DFT results

Fe4Cu5 in I4/mmm / HISS (remark: doubtful: it relaxed to a cell whose proportions differ from the given one's by over 8%) / electronic density of states near the Fermi level (within about 0.2 eV): 0.267 states/eV per atom / spin polarization ratio near the Fermi energy: -18.74 % / largest local spin magnetic moment μ$_{spin}$: 3.345 μ_B
BaSrPd2Zn2 in P-3m1 / PET-OMAD-S (machine-learned potential) / volume: 24.3 Å³/atom
B2 Ba1 Mg1 S6 Sr1 in Cm, monoclinic, biaxially strained by +2% in the (100) plane, cell otherwise fixed / r2SCAN meta-GGA / total energy per atom referenced to zero strain: 6.569 meV per atom / average of the two in-plane principal stresses (tension taken as positive): 2.274 GPa
rutile SnO$_2$, biaxially strained by -2.4% in the (100) plane / r2SCAN meta-GGA / volume: 11.9 Å³/atom; vs measured: unstrained SnO2 (P42/mnm): volume 11.92 Å³/atom (diffraction)
Pt1 Sr1 Zn1 in P$\bar{6}$m2, hexagonal / vdW-DF-C09 / electronic density of states near the Fermi level (within about 0.2 eV): 0.375 states/eV per atom
Al4 Cu1 Ru3 in P4/mmm, tetragonal / DFT (PBEsol) / stiffness matrix element C33: 297.9 GPa / stiffness matrix element C44: 117.7 GPa / Voigt-Reuss-Hill Poisson ratio ν$_{VRH}$: 0.271 / v$_L$ (polycrystal): 6.675 km/s / transverse elastic wave velocity in the polycrystal: 3.740 km/s / elastic-constant Debye temperature T$_D$: 525.9 K
Bi1 La1 O6 Pt1 in P312, trigonal / OFR2 / formation enthalpy: -1.64 eV atom⁻¹
B2 FeSi / MS-PBEl / formation enthalpy: -0.46 eV atom⁻¹; vs measured: FeSi (P213): formation enthalpy -78.5 kJ/mol (298 K)
Au3 Ta1 in P4/nmm, tetragonal / r2SCAN meta-GGA (remark: without LO-TO splitting) / highest Γ-point phonon frequency: 149 1/cm
Bi2 Ca2 S1 Sr2 in I4/mmm, tetragonal, [001] axis strained by -4.5%, remaining dimensions unchanged / evGW0@r2SCAN / theoretical direct gap E$_g$,dir: 1.368 eV
Cu2 Sr1 in P6/mmm, hexagonal / DFT (PBEsol) / bulk modulus: 53 GPa
F4 In2 Sr1 in I4/mmm, tetragonal / r2SCAN+rVV10 / min. optical phonon freq. at Γ (imag. as negative): 57.52 1/cm